monoclinic Mo2ZrO8 in C2/c, +2% uniaxial strain along [100], other dimensions held by GGA-PBE -> calculated minimum direct band gap 2.908 eV
HfSrO3 in Cmcm by r²SCAN -> calculated bandgap 4.56 eV; vs experiment: HfSrO3 (cubic perovskite, Pm-3m): band gap = 6.1 eV
Sn2CuAu in Imm2, +2% biaxial strain in the (010) plane by GGA-PBEsol -> first-shell Au bond distance (max.) 2.959 Å, ε⊥ (normal to the (010) plane) -1.298 %
C, sheet, +3.2% biaxial strain in its plane by GGA-PBEsol -> softest optical mode frequency at q = 0 (negative if unstable) 875.2 cm-1
SnZrHf2Se8 in P2/m by PBE+D3(BJ) -> mean bond length between the Se site and its 3 nearest neighbours 2.692 Å
V6PtSi in Pm-3 by GGA-PBE -> bulk modulus 210 GPa
ZrMgF6 in Fm-3m, at 20 GPa by SevenNet-0+D3(BJ) (machine-learned potential) -> cell volume per atom 13.9 Å^3/atom
Pd2GeSi in Pm by PET-OMat-S (machine-learned potential) -> bulk modulus 129 GPa
Pb5C3Ge2 in P3m1, at 4.5 GPa by rev-vdW-DF2 -> cell volume per atom 21.8 Å^3/atom
Fe2LiNaO4 in Imma by PBE+U -> cell volume per atom 10.2 Å^3/atom
CdIn2S4 in Fd-3m by LAK -> effective mass of electrons 0.18 m_0; vs experiment: electron mass = 0.19 m_e (single crystal, density-of-states mass from Seebeck and Hall measurements)
2H-AlN, +2% uniaxial strain along [0001] by GW (G₀W₀@LDA) -> calculated minimum direct band gap 5.665 eV; vs experiment: unstrained AlN (2H, P63mc): band gap = 6.2 eV (300 K)
MoW2TiSi8 in Cmmm by GGA-PBE -> electronic density of states near the Fermi level (within about 0.4 eV) 0.258 states/eV per atom
NbHfSrPbO6 in F-43m, -1.5% biaxial strain in the (001) plane, other dimensions held by MACE-MPA-0 (machine-learned potential) -> strain energy 7.872 meV atom⁻¹, average of the two in-plane principal stresses (tension taken as positive) -6.188 GPa
MoS3, 2D sheet by HSE06 -> valence band maximum below the vacuum level 6.60 eV
MoVSi4 in Cmmm by GGA-PBE -> ρ_calc 5.414 g/cc, mean distance to the closest neighbouring atom 2.582 Å, a 4.506 Å, cell parameter along the b axis 7.844 Å, length of lattice vector c 4.499 Å, mean bond length between the V site and its 10 nearest neighbours 2.600 Å
AlGa3As4 in Cm by GGA-PBEsol -> cell volume per atom 22.7 Å^3/atom
Ag3Mn in Pmm2 by PET-OMat-S (machine-learned potential) -> softest optical mode frequency at q = 0 (negative if unstable) 73.02 cm-1
tetragonal WO3 in P4/nmm, -3% biaxial strain in the (001) plane by GGA-PBEsol (remark: doubtful) -> directional harmonic mean hole mass ⟨1/mh*⟩⁻¹ 1.544 m_0, strain energy 36.17 meV atom⁻¹
TaNbW2C2N2 in Pmm2, +3% biaxial strain in the (001) plane by r²SCAN -> a 2.945 Å, cell parameter along the b axis 3.024 Å, length of lattice vector c 10.02 Å, ρ_calc 12.91 g/cc, mean distance to the closest neighbouring atom 2.228 Å, minimum distance from Ta to its nearest neighbors 2.203 Å
δ-MoN in P63mc, +2% uniaxial strain along [0001] by PW91 -> electronic density of states near the Fermi level (within about 0.4 eV) 0.434 states/eV per atom
S in P3121 by GGA-PBE (remark: doubtful) -> cell volume per atom 32.3 Å^3/atom; vs experiment: S (Fddd): volume = 25.76 Å³/atom (298 K, diffraction)
cubic RuSrO3 in Pm-3m by WC -> electronic density of states near the Fermi level (within about 0.2 eV) 0.561 states/eV per atom, spin polarization around the Fermi energy 6.54 %, max. atomic spin moment ms 0.980 Bohr magnetons; vs experiment: RuSrO3 (Pnma): ordered moment = 1.4 μB (for Ru, neutron powder diffraction)
AlGa2N3 in P3m1, P3m1 order with 33% unlike pairs by GGA-PBE -> calculated bandgap 2.44 eV; vs experiment: AlGa2N3 (alloy, P63mc): band gap = 4.09 eV (film, photoluminescence peak)
Cd2STe in P3m1, P3m1 order with 12% unlike pairs by r²SCAN -> ρ_calc 5.303 g/cc, mean distance to the closest neighbouring atom 2.656 Å, a 4.402 Å, length of lattice vector c 28.70 Å
ZrSnSr2O6 in Fm-3m by r²SCAN (remark: doubtful) -> directional harmonic mean hole mass ⟨1/mh*⟩⁻¹ 1.224 m_0
AlInS3 in P63/mmc by GGA-PBE (remark: without LO-TO splitting) -> highest Γ-point phonon frequency 428 cm-1
bct Sn in I4/mmm, -3.6% uniaxial strain along [100] by SCAN -> electronic density of states near the Fermi level (within about 0.2 eV) 0.512 states/eV per atom, average Fermi velocity 15.90 10⁵ m/s, σ (uniaxial, tension positive) -1.357 GPa
TiZr2HfO8 in Pm, -1.5% biaxial strain in the (010) plane by GGA-PBE -> a 5.326 Å, cell parameter along the b axis 3.492 Å, length of lattice vector c 7.517 Å, ρ_calc 6.575 g/cc, mean distance to the closest neighbouring atom 2.024 Å, minimum distance from Zr to its nearest neighbors 2.057 Å
Zr2Ag in I4/mmm, on the lattice of CuZr2 by GGA-PBE (remark: doubtful) -> average Fermi velocity 4.356 10⁵ m/s
NiPtSi in F-43m by GGA-PBEsol -> electronic density of states near the Fermi level (within about 0.2 eV) 0.598 states/eV per atom, average Fermi velocity 6.765 10⁵ m/s
AlGa5N6 in R3, +1% uniaxial strain along [0001] by HSE06@PBE -> calculated minimum direct band gap 3.466 eV